{"compound": "Li6MnCl8", "space_group": "Fm-3m", "method": "RPBE", "magnetic moment [Bohr magnetons per atom]": 0.3}
{"compound": "CsMnP", "space_group": "P4/nmm", "system": "spins alternating (110) planes", "method": "DFT-PBE", "magnetic moment [Bohr magnetons per atom]": 0.0}
{"compound": "TiNbO4", "space_group": "P-4m2", "system": "at 3 GPa", "method": "PW91", "magnetic moment [Bohr magnetons per atom]": 0.1}
{"compound": "ordered ReS0.5SeTe0.5", "space_group": "P3m1", "method": "DFT (LDA)", "magnetic moment [Bohr magnetons per atom]": 0.0}
{"compound": "HgVF6", "space_group": "P42/mcm", "method": "DFT-r2SCAN", "magnetic moment [Bohr magnetons per atom]": 0.1}
{"compound": "GdTi3F15", "space_group": "R3m", "method": "PBE+U", "magnetic moment [Bohr magnetons per atom]": 0.4}
{"compound": "Nb2CoCu", "space_group": "P4/mmm", "method": "AM05", "magnetic moment [Bohr magnetons per atom]": 0.4}
{"compound": "ilmenite-type MnNiO3", "method": "DFT-HSE06", "magnetic moment [Bohr magnetons per atom]": 0.2, "measured": "saturation moment per atom 0.14 μB (ilmenite, approximate, per formula unit)"}
{"compound": "EuRu2GaAs", "space_group": "I4mm", "method": "DFT-PBE", "magnetic moment [Bohr magnetons per atom]": 1.4}
{"compound": "PdCrO2", "space_group": "C2/m", "system": "+3% uniaxial strain along [010]", "method": "revPBE", "magnetic moment [Bohr magnetons per atom]": 0.0}
{"compound": "KTi2TaO6", "space_group": "P4mm", "system": "at 15 GPa", "method": "AM05", "remark": "not the ground state", "magnetic moment [Bohr magnetons per atom]": 0.1}
{"compound": "Mn3Ga", "space_group": "Fm-3m", "system": "on the lattice of Mn3Si", "method": "DFT-PBEsol", "magnetic moment [Bohr magnetons per atom]": 0.6, "measured": "unstrained Mn3Ga (D0_22, I4/mmm): saturation moment per atom 0.1 μB"}
{"compound": "bismuth ferrite", "space_group": "R3c", "system": "at 5 GPa", "method": "AM05", "magnetic moment [Bohr magnetons per atom]": 0.0, "measured": "BiFeO3 (perovskite): saturation moment per atom 0.01 μB (in a saturating field, 5 K, weak ferromagnetism of canted antiferromagnet, epitaxial film, SQUID magnetometry)"}
{"compound": "nickel", "method": "PBE+rVV10L", "magnetic moment [Bohr magnetons per atom]": 0.6, "measured": "saturation moment per atom 0.6 μB (bulk value)"}
{"compound": "L10 CoPt", "space_group": "P4/mmm", "method": "TPSS", "magnetic moment [Bohr magnetons per atom]": 1.2, "measured": "net moment 1.2 μB/atom"}
{"compound": "FeNi", "space_group": "R-3m", "system": "on the lattice of FePd", "method": "DFT-PBE", "magnetic moment [Bohr magnetons per atom]": 1.8, "measured": "unstrained FeNi (alloy, Fm-3m): saturation moment per atom 1.64 μB (magnetic induction)"}
{"compound": "CoFe2Ni", "space_group": "Pmm2", "system": "on the lattice of CoPd2Ni", "method": "DFT-PBE", "magnetic moment [Bohr magnetons per atom]": 2.0}
{"compound": "TaVSn2S6TeSe", "space_group": "P3m1", "system": "+0.8% biaxial strain in the (0001) plane", "method": "rVV10", "magnetic moment [Bohr magnetons per atom]": 0.1}
{"compound": "manganese diboride", "space_group": "P6/mmm", "method": "DFT (LDA)", "remark": "not the ground state", "magnetic moment [Bohr magnetons per atom]": 0.5, "measured": "saturation moment per atom 0.0633 μB (AlB2 type)"}
{"compound": "Ni5Au3", "space_group": "I4/mmm", "system": "-3% biaxial strain in the (110) plane", "method": "DFT (LDA)", "magnetic moment [Bohr magnetons per atom]": 0.2}
{"compound": "MnCo2Ni", "space_group": "Pmm2", "method": "DFT-PBEsol", "magnetic moment [Bohr magnetons per atom]": 1.4}
{"compound": "CsCl-type PdMn", "system": "+1.5% biaxial strain in the (110) plane", "method": "DFT-PBE", "magnetic moment [Bohr magnetons per atom]": 0.0}
{"compound": "CoNiZnF6", "space_group": "P42nm", "method": "PBE+U", "magnetic moment [Bohr magnetons per atom]": 0.1}
{"compound": "Sc2FeSe4", "space_group": "Fd-3m", "method": "DFT-PBE", "magnetic moment [Bohr magnetons per atom]": 0.6}
{"compound": "Cu2V4O9", "space_group": "P-3c1", "method": "DFT-r2SCAN", "magnetic moment [Bohr magnetons per atom]": 0.3}
{"compound": "Cr5Fe3O14", "space_group": "P31m", "method": "PBE+U", "magnetic moment [Bohr magnetons per atom]": 0.9}
{"compound": "CoNiCu", "space_group": "Imm2", "method": "DFT-PBEsol", "magnetic moment [Bohr magnetons per atom]": 0.8}
{"compound": "monoclinic Li2MnO3", "system": "+1.6% uniaxial strain along [010]", "method": "WC", "magnetic moment [Bohr magnetons per atom]": 0.0}
{"compound": "MgY2Ni2", "space_group": "P4/mbm", "method": "DFT-PBE", "magnetic moment [Bohr magnetons per atom]": 0.0}
{"compound": "Mo3Fe3In2", "space_group": "R-3m", "method": "DFT-PBEsol", "magnetic moment [Bohr magnetons per atom]": 0.5}
{"compound": "Li2CoMn3O8", "space_group": "R3m", "system": "+1% biaxial strain in the (0001) plane", "method": "DFT-PBEsol", "magnetic moment [Bohr magnetons per atom]": 0.4}
{"compound": "V12AsP6", "space_group": "P-6", "method": "DFT-PBE", "magnetic moment [Bohr magnetons per atom]": 0.0}